When ordered Cs$_{0.5}$K$_{0.5}$F (space group P4/mmm, No. 123) is calculated with GGA-PBEsol, the formation energy is -2.63 eV/atom. When wurtzite CuCl (space group P6$_{3}$mc, No. 186) is calculated with CHGNet 0.3.0 (machine-learned potential), the second-order elastic constant C$_{44}$ is 8.47 GPa, the VRH Poisson's ratio is 0.401, the polycrystalline longitudinal sound velocity is 4.207 km s⁻¹, the transverse elastic wave velocity in the polycrystal is 1.711 km s⁻¹ and the Debye temperature from elastic constants is 213.5 K. In the lab, CuCl (F-43m) shows a Debye temperature of 179 K. In the lab, CuCl (zincblende, F-43m) shows a Poisson's ratio of 0.396 (Hill average from single-crystal stiffnesses, ultrasonic pulse), a longitudinal speed of sound of 3.512 km/s (Hill average from single-crystal stiffnesses, ultrasonic pulse) and a transverse speed of sound of 1.456 km/s (Hill average from single-crystal stiffnesses, ultrasonic pulse). We ran HSEsol on TiSi2O6 (space group C222) and found that its calculated band gap is 5.99 eV. When ordered GaP$_{0.125}$As$_{0.875}$ (space group Pm, No. 6) is calculated with GGA-PBE, the effective mass of electrons is 0.02 m₀. When a sheet of Zr$_{2}$SnPtSe$_{8}$ (+0.8% uniaxial strain along a shortest lattice vector) is calculated with DFT-LDA, the electron affinity χ is 5.37 eV. We ran SCAN on WMoGe2Si2 (space group P4mm) and found that its formation energy is -0.20 eV/atom. When Bi$_{5}$SbSe$_{4}$Te$_{5}$ (space group Cm, No. 8) is calculated with PBE+D3(BJ), the formation energy is -0.27 eV/atom. We ran GGA-PBEsol on Cu$_{2}$CdSnO$_{4}$ (space group C2/m, No. 12) (-2% biaxial strain in the (001) plane) and found that its cell parameter a is 11.53 Å, its unit-cell parameter b is 3.193 Å, its lattice constant c is 5.991 Å, its density ρ is 6.413 g/cc, its mean nearest-neighbour distance is 1.897 Å and its shortest O nearest-neighbour distance is 1.811 Å. When ScGe$_{2}$GaTe$_{5}$ (space group P3m1, No. 156) is calculated with optB86b-vdW, the total density of states (TDOS) at E$_{F}$ is 0.434 states/eV per atom. When 2H-WSe$_{2}$ (+2% biaxial strain in the (0001) plane) is calculated with MACE-MPA-0+D3(BJ) (machine-learned potential) (remark: without LO-TO splitting), the top zone-centre optical mode is 291 cm^-1. Experimentally, unstrained WSe2 (P63/mmc) has a highest zone-centre phonon of 310 cm⁻¹ (resonant Raman scattering). When PdNi7 (space group P2/m) (+3% biaxial strain in the (001) plane) is calculated with MACE-MPA-0 (machine-learned potential), the mean atomic volume is 12.0 Å³/atom. We ran GGA-PBEsol on In4GaAs2Bi3 (space group I-4m2) and found that its formation energy is -0.01 eV/atom.